- pyrite-type ruthenium disulfide, at 9 GPa: DFT (r2SCAN) Hill-averaged Poisson ratio 0.236, aggregate compressional wave velocity V<sub>P</sub> 8.070 km/s, v<sub>t</sub> (polycrystal) 4.743 km/s, Debye temperature from elastic constants 645.9 K
- ZB indium phosphide, -1% biaxial strain in the (110) plane: r²SCAN0 calculated minimum direct band gap 2.485 eV, E<sub>strain</sub> 2.523 meV/atom, avg. in-plane stress (+ = tension) -1.516 GPa; vs measured: unstrained InP (sphalerite, F-43m): band gap = 1.3 eV
- HgZn<sub>5</sub>S<sub>4</sub>Te<sub>2</sub> (space group #146), +1.5% shear strain between [11-20] and [0001]: hybrid DFT (HSE06) average nearest-neighbour interatomic distance 2.416 Å, min. Zn–1NN distance 2.330 Å, d<sub>max</sub> from Zn to its first coordination shell 2.665 Å
- Pb<sub>2</sub>BO<sub>3</sub>Br (space group #150): DFT (PBEsol) calculated minimum direct band gap 3.345 eV; vs measured: band gap = 3.33 eV (UV absorption edge)
- BaPdBi<sub>2</sub> (space group #63): vdW-DF-cx formation energy from the elements -0.69 eV/atom
- HfMnAu4 (space group C2/m): DFT (r2SCAN) lowest ω<sub>opt</sub>(Γ) (< 0 if imaginary) 65.48 cm^-1
- O (space group P42/mnm): rVV10 largest atomic spin magnetic moment 0.810 μB
- Ta<sub>2</sub>NbW<sub>3</sub> (space group #123): hybrid DFT (HSE06) mean atomic volume 16.7 Å^3/atom
- Sc<sub>5</sub>Co<sub>4</sub>Cu (space group #123): DFT (PBEsol) bulk elastic modulus 122 GPa
- Sc<sub>2</sub>GaN<sub>3</sub> (space group #139), -1% biaxial strain in the (001) plane: MACE-MPA-0+D3(BJ) (machine-learned potential) E<sub>strain</sub> 2.310 meV/atom, avg. in-plane stress (+ = tension) -3.523 GPa
- ZrPt<sub>2</sub>In (space group #225): LDA (VWN) electronic density of states near the Fermi level (within about 0.2 eV) 0.593 states/eV per atom, mean Fermi speed 5.869 10⁵ m/s
- BeO (space group P42/mnm), -2% uniaxial strain along [110]: DFT (r2SCAN) lowest ω<sub>opt</sub>(Γ) (< 0 if imaginary) 184.4 cm^-1